Ti4CoAg in P4/mmm, neutral Ti vacancy (13-fold site), 24-atom cell, from the pure elements
functional: DFT-r2SCAN
formation energy E_f: 3.42 eV

β-Be3N2
functional: DFT-PBEsol
mean atomic volume: 6.8 Å3/atom
observed: Be3N2 (Ia-3): volume = 6.75 Å³/atom (diffraction)

Sc5SbTe4 in I4/m
functional: DFT (LDA)
theoretical Eg: 0.00 eV

YPt5Al2 in I4/mmm
functional: MACE-MPA-0 (machine-learned potential)
heat of formation: -1.07 eV per atom

orthorhombic Ba2In3Ga4Sn in C222, gallium-site zinc (site 2 of 3), 1 in every 12 substituted
functional: DFT-r2SCAN
energy of substitution: 0.15 eV

monoclinic CaAu3Sn3 in P2_1/m
functional: DFT-PBEsol
mean atomic volume: 22.9 Å3/atom

Fe2Co3, film with its surfaces parallel to the (0001) planes, ~8 Å thick ({111} of the parent cubic lattice), outermost Co replaced by Ni
functional: PBEsol+SOC
electron work function: 4.46 eV

orthorhombic MgFeAlO4 in Imma
functional: DFT-r2SCAN
maximum site-projected spin moment: 4.059 μB